| Crystal | Space group | System | Functional | Remark | Highest zone-center phonon [cm-1] | measured |
|---|---|---|---|---|---|---|
| Pd9InSb2 | P-3m1, No. 164 | - | PBEsol | without LO-TO splitting | 204 | - |
| Si7C | Amm2 | - | GFN1-xTB (tight binding) | without LO-TO splitting | 509 | - |
| pseudobrookite-type MgTi2O5 | - | - | SevenNet-l3i5 (machine-learned potential) | without LO-TO splitting | 752 | highest zone-centre phonon = 784 cm⁻¹ (at room temperature, by Raman spectroscopy, on a powder) |
| Ga5Al2As4Sb3 | R3m, No. 160 | - | PBEsol | without LO-TO splitting | 360 | - |
| Ga3Al2P3As2 | Imm2, No. 44 | - | PBEsol | without LO-TO splitting | 441 | - |
| Ca3SnF2 | Cmcm, No. 63 | - | PBEsol | without LO-TO splitting | 399 | - |
| Kr | Pm-3n, No. 223 | at 6 GPa | HSE06+D3 | without LO-TO splitting | 173 | - |
| CaMg2Sb2 | P-3m1, No. 164 | - | r2SCAN | without LO-TO splitting | 252 | - |
| SnBi4Se7 | P-3m1, No. 164 | - | rVV10 | without LO-TO splitting | 168 | - |
| Cu2CdSnS2Se2 | C2 | - | PET-OMAD-S (machine-learned potential) | without LO-TO splitting | 316 | - |
| L1₂-ordered Pt3Ag | - | +1.6% uniaxial strain along [001] | HSE06 | without LO-TO splitting | 202 | - |
| ZnV2O6 | C2, No. 5 | +0.75% biaxial strain in the (100) plane | PBEsol | without LO-TO splitting | 989 | unstrained ZnV2O6 (C2/m): highest zone-centre phonon = 914 cm⁻¹ (powder, Raman) |